Computed values

| compound | space group | case | theory | result | lab value |
|---|---|---|---|---|---|
| AlB2N3 | I-4m2 | - | TASK | computed Eg^dir 4.724 eV | - |
| rhombohedral LaScO₃ | R3̄, No. 148 | - | HSE06 | computed Eg^dir 5.720 eV | LaScO3 (Pnma): band gap = 6.0 eV (onset of optical conductivity) |
| NaGeH3 | R3m | - | QSGW | computed Eg^dir 4.616 eV | - |
| trigonal Ba₃S₂Se | P3̄m1, No. 164 | - | HISS+SOC | computed Eg^dir 3.260 eV | - |
| In2Ga2Al3P7 | R3m | - | HSE06 | computed Eg^dir 1.943 eV | - |
| orthorhombic In₂TeS | Pmn2₁, No. 31 | uniaxial strain ε = -1.2% along [001] | HSE06 | computed Eg^dir 1.735 eV | - |
| β-cristobalite SiO₂ | I4̄2d, No. 122 | uniaxially strained by +3% along [100], zero transverse strain | LDA | computed Eg^dir 6.586 eV | unstrained SiO2 (P42/mnm): optical gap = 8.75 eV (single crystal, 290 K, optical absorption threshold) |
| tetragonal Al₃NAs₂ | I4̄m2, No. 119 | (001) plane strained biaxially by +4.5% | r2SCAN | computed Eg^dir 1.322 eV | - |
| monoclinic SbO₂ | C2/m, No. 12 | - | BEEF-vdW | computed Eg^dir 2.357 eV | SbO2 (Pna21): band gap = 3.26 eV (powder, UV-vis absorption at room temperature) |
| monoclinic LaCN₂Br | P2₁/m, No. 11 | - | PBEsol | computed Eg^dir 3.319 eV | - |
| rhombohedral BiGaO₃ | R3̄, No. 148 | - | HSE06+D3(BJ) | computed Eg^dir 4.276 eV; harmonic average of the effective mass of holes over crystal directions 1.285 m_0; polycrystalline shear modulus in the Voigt-Reuss-Hill approximation 36.11 GPa; VRH Young's modulus 89.20 GPa; single-crystal elastic constant C11 202.7 GPa; single-crystal elastic constant C12 77.48 GPa | - |
| 21R-SiC | R3m, No. 160 | uniaxial strain ε = +1.2% along [11̄00] | DSH | computed Eg^dir 4.173 eV | unstrained SiC (3C, F-43m): smallest direct gap = 6.0 eV (298 K) |
| orthorhombic Zn₃Cd₂In₂S₈ | F222, No. 22 | (001) plane strained biaxially by -3.6% | LDA | computed Eg^dir 1.165 eV | - |
| tetragonal Ag₂Cu₂TiS₄ | I4̄2m, No. 121 | - | HSE06 | computed Eg^dir 2.817 eV | - |
| monoclinic InAlBP₃ | Cm, No. 8 | uniaxial strain ε = +2.4% along [010] | DD-PBE0 | computed Eg^dir 1.237 eV | - |
| trigonal InAlN₂ | P3m1, No. 156 | - | DD-PBE0 | computed Eg^dir 2.078 eV | Al0.5In0.5N (alloy, wurtzite, P63mc): optical gap = 2.56 eV (film, sputtered on sapphire, degenerate n-type 10^20-10^21 cm-3, Burstein-Moss shifted) |